DFT results

crystal  space group  case  functional  remark  result  measured
SnSi7C2  Cm  neutral Si vacancy (site 7 of 7), 30-atom cell  optB88-vdW  -  density of states N(E) averaged over approximately E<sub>F</sub> ± 0.4 eV 0.108 states/eV per atom  -
MoW<sub>4</sub>S<sub>6</sub>Te<sub>4</sub>  -  P<sub>S</sub> center (site 2 of 6) in a sheet, substitution level 1/18  DFT (PBEsol)  -  ΔE<sub>sub</sub> 1.92 eV  -
InPt<sub>2</sub>Ca (10-10)  P6<sub>3</sub>/mmc  slab thickness = 7.9 Å  r2SCAN meta-GGA  -  E<sub>surf</sub> 1.30 J m⁻²  -
In<sub>2</sub>HgCu<sub>2</sub>S<sub>5</sub> (0 1 0)  Cm  slab thickness = 5.9 Å  HSE06 hybrid DFT  doubtful: it includes the strain energy of another functional's geometry  E<sub>surf</sub> 0.51 J m⁻²  -
In<sub>3</sub>MgSr  I-4m2  Pb<sub>In</sub> center (5-fold site), substitution level 1/15  HSE12s  -  density of states N(E) averaged over approximately E<sub>F</sub> ± 0.4 eV 0.260 states/eV per atom  -
Cu<sub>4</sub>Ca<sub>3</sub>Si<sub>2</sub> (0 1 0)  C2/m  slab thickness = 6.0 Å  HSE06 hybrid DFT  -  calculated energy gap 0.00 eV  -
Ca<sub>4</sub>H<sub>7</sub>F  P-43m  -  r2SCAN+rVV10  doubtful: it includes the strain energy of another functional's geometry  alloy formation enthalpy from the Fm-3m parent compounds CaF<sub>2</sub> and CaH<sub>2</sub> 0.164 meV per atom  -
ZrNb2Mo2  Cmcm  (001) surface, 4.7 Å film  HSE03  -  density of states N(E) averaged over approximately E<sub>F</sub> ± 0.2 eV 0.968 states/eV per atom  -
CaAu2GaAl  P4/nmm  -  MACE-MPA-0 (machine-learned potential)  -  shear modulus (VRH average) 18.00 GPa; Young's modulus (Voigt–Reuss–Hill average) 49.66 GPa; C<sub>11</sub> 91.34 GPa; C<sub>12</sub> 41.84 GPa; C<sub>13</sub> 66.49 GPa; C<sub>33</sub> 101.7 GPa  -
Ga<sub>2</sub>AuRhSr  Cmme  Pd<sub>Rh</sub> center, substitution level 1/6  HSE06 hybrid DFT  doubtful  ΔE<sub>sub</sub> 0.02 eV  -
Rh<sub>5</sub>NbSi  P4/mmm  neutral Rh<sub>Si</sub> center, 28-atom simulation cell  HSEsol  -  density of states N(E) averaged over approximately E<sub>F</sub> ± 0.4 eV 0.620 states/eV per atom  -
Ni<sub>3</sub>CoGe<sub>2</sub>Si<sub>2</sub>  Amm2  neutral Vac<sub>Si</sub> center (10-fold site), 32-atom simulation cell  HSE06 hybrid DFT  -  density of states N(E) averaged over approximately E<sub>F</sub> ± 0.4 eV 0.271 states/eV per atom  -
Al<sub>2</sub>Ga<sub>5</sub>InN<sub>8</sub>  P-4m2  neutral Vac<sub>N</sub> center (next to 1 Al, 2 Ga and 1 In), relative to the pure elements, supercell of 32 atoms  DFT-LDA  doubtful: it includes the strain energy of another functional's geometry  E<sub>f</sub> 3.96 eV  -
GaFe<sub>6</sub>Mn  P-6m2  Au<sub>Fe</sub> center (site 2 of 2), substitution level 1/18  r2SCAN meta-GGA  -  density of states N(E) averaged over approximately E<sub>F</sub> ± 0.4 eV 0.718 states/eV per atom; electron spin polarization in an energy window around E<sub>F</sub> -54.07 %; total spin moment per cell 54 μB; maximum local spin moment 3.495 μB  -
NiRu<sub>2</sub>Y<sub>3</sub> (1 1 0)  P4/mmm  slab thickness = 9.5 Å  vdW-DF2  -  E<sub>vac</sub> − E<sub>F</sub> 3.17 eV  -
Sn<sub>2</sub>SrTe<sub>3</sub>  Immm  -  r2SCAN+SOC  doubtful  electron effective mass m* 0.13 m0  -
ZnAgYLa  P4mm  Sr<sub>Y</sub> center, substitution level 1/8  DFT (PBEsol)  -  ΔE<sub>sub</sub> 0.56 eV  -
elpasolite-type FeLiK<sub>2</sub>F<sub>6</sub>  -  Br<sub>F</sub> center, substitution level 1/24  HSE06 hybrid DFT  -  ΔE<sub>sub</sub> 3.47 eV  -
Zn<sub>3</sub>HgCd<sub>3</sub>Te<sub>7</sub>  R3m  Zn-site vanadium (site 1 of 3), substitution level 1/9  DFT (PBEsol)  doubtful: the moment doesn't fit the electron count, so bands are partly filled on this k-mesh  total spin moment per cell 2.778 μB; maximum local spin moment 2.422 μB  -
VScO<sub>3</sub>  R-3  -  DFT (PBEsol)  -  bulk modulus 206 GPa  -
Sr<sub>4</sub>SbTe<sub>3</sub>  Pm-3m  -  r2SCAN meta-GGA  -  density of states N(E) averaged over approximately E<sub>F</sub> ± 0.4 eV 0.535 states/eV per atom  -
Ag<sub>2</sub>CaSe<sub>2</sub>  P-3m1  -  mBEEF  -  harmonic average of the effective mass of holes over crystal directions 0.705 m0  -
InGaAl2P2Sb2  Cm  -  DFT (PBEsol)  -  ΔE<sub>f</sub> -0.17 eV atom⁻¹  -
WSSe  Pm  2D form, 1L  rev-vdW-DF2  -  ionisation energy 5.60 eV  -
SnS (stannous sulfide)  Cmc2<sub>1</sub>  2D form, N = 5 layers  HSE06 hybrid DFT  -  calculated energy gap 1.59 eV  SnS (orthorhombic monolayer, Pnma): optical gap = 1.4 eV (monolayer, UV-visible absorption)
TiNbAu  P4/nmm  (001) surface, 9.2 Å film  DFT-LDA  doubtful: it includes the strain energy of another functional's geometry  E<sub>surf</sub> 2.08 J m⁻²  -
Nb2WVS8  Pmm2  neutral V-on-Nb antisite (site 1 of 2), 24-atom cell  HSE06+D3(BJ)  -  total spin moment per cell 2 μB; maximum local spin moment 1.602 μB  -
Ta<sub>2</sub>SrLi<sub>2</sub>O<sub>7</sub>  I4/mmm  -  DFT (PBEsol)  -  calculated largest E<sub>g</sub> near the Fermi energy 2.176 eV; calculated HOMO-LUMO energy gap ΔE<sub>HL</sub> 2.176 eV  band gap = 3.9 eV (powder, diffuse reflectance)
MnAgLi<sub>2</sub>Cl<sub>6</sub>  P1  neutral Ag<sub>Li</sub> center (site 2 of 2), relative to the pure elements, supercell of 30 atoms  r2SCAN meta-GGA  -  E<sub>f</sub> 2.86 eV  -
Fr2KCl3  P-3m1  -  HSE06 hybrid DFT  -  calculated energy gap 5.62 eV  -
Mg4La2AuAg  Amm2  Sn substituting for Mg (next to 2 Ag, 1 Au, 5 La and 4 Mg), 1 in 16  HSE06 hybrid DFT  doubtful: it includes the strain energy of another functional's geometry  ΔE<sub>sub</sub> -0.66 eV  -
Zn6SSe5  Pmm2  Fe substituting for Zn (site 3 of 4), 1 in 24  r2SCAN meta-GGA  -  total spin moment per cell 4 μB; maximum local spin moment 3.430 μB  -